DFT results

DFT (r2SCAN) run on ordered Ge0.6Si0.4 (Imma) finished: formation enthalpy = 0.01 eV per atom
r²SCAN-L run on Mo4GaSiC2 (P-6m2) finished: electronic density of states near the Fermi level (within about 0.2 eV) = 0.561 states/eV per atom
HSEsol run on Sn2Ta2O7 (C2/m) finished: calculated lowest direct bandgap = 2.779 eV
hybrid DFT (HSE06) run on Gd3Al5O12 (Ia-3d), on the lattice of Gd3Ga5O12 finished: largest local magnetic moment (spin contribution) = 6.950 μB
DFT (PBEsol) run on Bi2YInO6 (Pc) (remark: doubtful) finished: harmonic mean of the directional hole effective masses = 1.880 m_0
hybrid DFT (HSE06) run on Na3Ag3As2 (R-3m) finished: average volume per atom = 23.8 Å^3/atom
DFT (PBEsol) run on LaAuO3 (Pm-3m) finished: average volume per atom = 13.8 Å^3/atom; vs experimental value: LaAuO3 (Pbcm): volume 15.02 Å³/atom (diffraction)
SOGGA11 run on C4H4O2 (P2_1), at 1 GPa (remark: doubtful) finished: harmonic mean of the directional hole effective masses = 3.356 m_0
DSH run on Ca3P2 (P6_3/mmc) finished: calculated lowest direct bandgap = 2.785 eV, optical transition energy (median) = 5.404 eV
hybrid DFT (HSE06) run on CsGeBiI6 (P312) finished: calculated lowest direct bandgap = 3.187 eV, Hill shear modulus = 3.32 GPa, modulus of elasticity (Hill average) = 8.83 GPa, elastic modulus C11 = 17.03 GPa, elastic modulus C12 = 8.66 GPa, elastic modulus C13 = 6.39 GPa
SCAN run on PtTe2 (P63mc) (remark: doubtful: it includes the strain energy of another functional's geometry) finished: formation enthalpy = -0.52 eV per atom; vs experimental value: PtTe2 (P-3m1): formation enthalpy -81 kJ/mol, or -0.28 eV/atom (powder, 298.15 K, calorimetry)
hybrid DFT (HSE06) run on CrSe (Cmcm) finished: calculated band gap = 0.00 eV